rhombohedral BrCl2K in R-3m, using the RbBrCl2 cell parameters by PET-MAD-S 1.6 (machine-learned potential) → lowest q = 0 optical phonon frequency ν_opt (minus sign if imaginary) 41.23 cm^-1
Cu10CoNi in I4/mmm by PET-OMat-S (machine-learned potential) → formation energy from the elements 0.05 eV atom⁻¹
monoclinic Ga3In2Bi3Sb2 (gallium indium bismuth antimonide) in C2 by r2SCAN → ρ 6.567 g/cm^3, average nearest-neighbor distance ⟨d_NN⟩ 2.734 Å, a 14.30 Å, lattice constant b 6.431 Å, c 10.13 Å, angle β between the conventional lattice vectors a and c 134.7 degrees
rhombohedral KN3 (potassium nitride) in R-3m by PBEsol (remark: without LO-TO splitting) → highest-frequency Γ mode without LO–TO splitting 2171 cm^-1 [experimental value: KN3 (I4/mcm): highest zone-centre phonon 2030 cm⁻¹ (powder, IR spectroscopy)]
tetragonal YAgS2 (yttrium silver sulfide) in P-42_1m by HSE06 → volume 21.9 Å³ per atom
LuAlTa2O8 in Cmmm by MACE-MPA-0 (machine-learned potential) → bulk elastic modulus 187 GPa
trigonal FrRbAg2Te2 (francium rubidium silver telluride) in P-3m1, P = 4.5 GPa by HSE06 → calculated VBM–CBM gap 1.56 eV
orthorhombic InGaAlP3 (indium gallium aluminum phosphide) in Imm2 by r2SCAN → lowest q = 0 optical phonon frequency ν_opt (minus sign if imaginary) 79.42 cm^-1, mean κ_lat (T = 300 K) 34.55 W/mK, direction-averaged lattice contribution to the thermal conductivity at 300 K with every element isotopically pure 35.06 W/mK
triclinic AgMnInS3 (silver manganese indium sulfide) in P1, (001) biaxial strain, ε = +2% by r2SCAN → volume 24.0 Å³ per atom
Sn4TiS4Se6 in P3m1, +2.25% biaxial strain in the (0001) plane by rVV10 → volume 25.4 Å³ per atom
rhombohedral GeO6TiZn2 in R3 by HSE06 → formation energy from the elements -2.04 eV atom⁻¹
rhombohedral SrTiF6 (strontium titanium fluoride) in R-3m by PBEsol+U → calculated minimum direct energy gap 4.799 eV